{"formula": "AuCuAl", "sg": "Ama2", "xc": "DFT-PBEsol", "bulk modulus [GPa]": 152}
{"formula": "lutetium pyrosilicate (Lu2Si2O7)", "sg": "C2/m", "case": "under biaxial strain of +1.5% in the (100) plane", "xc": "DFT-PBEsol", "calculated smallest direct gap [eV]": 4.625, "measured": "unstrained Lu2Si2O7 (C2/m): optical gap = 7.15 eV (10 K, exciton peak in synchrotron VUV luminescence excitation)"}